Simulation summary

cubic CrRbCs2F6 [Fm-3m, No. 225]; PBEsol; Voigt–Reuss–Hill shear modulus: 15.38 GPa; aggregate Young's modulus Y (VRH): 40.65 GPa; single-crystal elastic constant C11: 80.65 GPa; single-crystal elastic constant C12: 16.60 GPa; single-crystal elastic constant C44: 8.95 GPa; highest spin moment of any atom: 2.697 μB
monoclinic C38H22 [P21/c, No. 14], at p = 2 GPa; r2SCAN+D3(BJ) (remark: doubtful: the cell isn't fully relaxed); volume per atom: 9.1 Å³ per atom; vs observed: C38H22 (P21/c) at ambient pressure: volume = 10.64 Å³/atom (173 K, diffraction)
monoclinic KSbBr4 [C2/m, No. 12]; HSE06+D3(BJ); calculated electronic band gap: 2.27 eV
tetragonal Ni3Mn2CoMo6 [P4mm, No. 99]; PET-OMat-S (machine-learned potential); K_0: 207 GPa
tetragonal ordered Mg0.2Cd0.4Zn0.4O [I-4m2, No. 119]; MACE-MPA-0 (machine-learned potential); ΔE_f: -1.62 eV/atom
monoclinic C2F3N [P21/c, No. 14], at p = 1.5 GPa; r2SCAN+D3(BJ)-ATM (remark: doubtful); reciprocal of the direction-averaged inverse hole effective mass: 5.600 m_0
AuSnBi [P3m1]; MACE-MPA-0 (machine-learned potential); ΔE_f: -0.07 eV/atom
Cu4LiAl [C2/m]; PBEsol; K_0: 118 GPa
MnCr5 [Cmmm], on the lattice of MoCr5; mBEEF; electronic density of states near the Fermi level (within about 0.2 eV): 0.958 states/eV per atom
tetragonal Al2CuPt2CoTi2 [P-4m2, No. 115], applied [001]–[100] shear of +4.5%; PBEsol (remark: not the ground state); electronic density of states near the Fermi level (within about 0.2 eV): 0.565 states/eV per atom; spin polarisation near the Fermi level: -14.73 %; highest spin moment of any atom: 1.356 μB; strain energy E_s: 9.415 meV per atom; shear component of the stress tensor: 4.744 GPa
rhombohedral AgAu [R-3m, No. 166]; EAM (force field); volume per atom: 16.8 Å³ per atom
monoclinic InBi2S4Cl [C2/m, No. 12]; PBEsol; calculated direct band gap: 1.557 eV
Mn2CrSe6 [C2/m]; rev-vdW-DF2; net magnetization: 0.89 μB per atom
monoclinic Bi2Au8Sb [C2/m, No. 12]; PET-MAD-S 1.6 (machine-learned potential) (remark: without LO-TO splitting); highest Γ-point phonon frequency: 148 1/cm
TiMnO4 [P21/c]; SevenNet-0 (machine-learned potential); volume per atom: 10.2 Å³ per atom
monoclinic ordered Mg0.375Cd0.25Zn0.375O [Cm, No. 8], at p = 12 GPa; PET-OMat-S (machine-learned potential); volume per atom: 12.3 Å³ per atom
Au2AgIn [I4/mmm], on the lattice of Au2CuIn; HSE06; calculated electronic band gap: 0.00 eV
orthorhombic CuCa2 [Pnma, No. 62]; PBEsol+D3(BJ) (remark: doubtful: it includes the strain energy of another functional's geometry); ΔE_f: 0.03 eV/atom
hexagonal NiPtBa2Sb2 [P-6m2, No. 187]; LDA; ΔE_f: -0.73 eV/atom
Rb4SnPb3Br12 [I4/m]; r2SCAN; CBM effective mass: 0.23 m_0
tetragonal TaPb2ScO6 [I4/m, No. 87]; MACE-MPA-0+D3(BJ) (machine-learned potential); lowest ω_opt(Γ) (< 0 if imaginary): -59.32 1/cm
rhombohedral CoMn3V2Si2 [R3m, No. 160]; HSE12s; volume per atom: 10.7 Å³ per atom
triclinic InHgBr4 [P-1, No. 2], in the HgGaBr4 lattice; r2SCAN+rVV10; calculated electronic band gap: 2.54 eV
trigonal V3Se2Te4 [P3m1, No. 156]; LDA (remark: doubtful: the smearing may have much effect on the result); electronic density of states near the Fermi level (within about 0.2 eV): 0.923 states/eV per atom; spin polarisation near the Fermi level: -14.55 %; highest spin moment of any atom: 0.586 μB